Calculated properties

Task: estimate the r2SCAN result for Cs₅Lu₃O₂₃Sn₈ in P-1.
Answer: mean atomic volume 19.1 Å³/atom

Experiment gives Ba2P2O7 (Pnma) a volume of 16.36 Å³/atom (296 K, diffraction).
Q: What does r2SCAN give for sigma-dibarium diphosphate?
A: The mean atomic volume is 16.4 Å³/atom.